Computed values

Calculations on B2 IrAl (Pm-3m) (-1.5% biaxial strain in the (001) plane) with optB86b-vdW yield a mean atomic volume of 13 Å³/atom.
With GGA-PBEsol, we obtain for trigonal GaBPSb (P3m1) (at 1.5 GPa) a mean atomic volume of 19 Å³/atom.
With PET-OMAD-S (machine-learned potential), we obtain for TaRu3 (Pm-3m) a mean atomic volume of 14 Å³/atom.
With GGA-PBEsol, we obtain for AlBNAs (R3m) (+2.4% biaxial strain in the (10-10) plane) a mean atomic volume of 13 Å³/atom.
Calculations on rocksalt niobium monocarbide (Fm-3m) with LDA yield a mean atomic volume of 11 Å³/atom. In experiments on it, the volume is 11.16 Å³/atom (diffraction).
With PET-OMAD-S (machine-learned potential), we obtain for trigonal TaTiC (P3m1) a mean atomic volume of 13 Å³/atom.
Calculations on cubic Ni3RhAl4 (Im-3m) with GGA-PBE yield a mean atomic volume of 13 Å³/atom.
Calculations on bcc tantalum metal with GGA-PBEsol yield a mean atomic volume of 18 Å³/atom. In experiments on it, the volume is 18.06 Å³/atom (diffraction).